1. strontium tin oxide Sr2SnO4 [Cmce, no. 64], Sn-site Nb, 1 in 4: r²SCAN calculated widest gap near the Fermi level 3.567 eV, calculated gap between filled and empty levels 0.381 eV; vs observed: undoped Sr2SnO4 (Cmce): optical gap 4.6 eV (roughly, at an unstated temperature, by optical absorption)
2. intermetallic CoAg3Cu2 [C2/m, no. 12], (100) face, 8.2 Å film: HSE net magnetic moment 0.3 μB/atom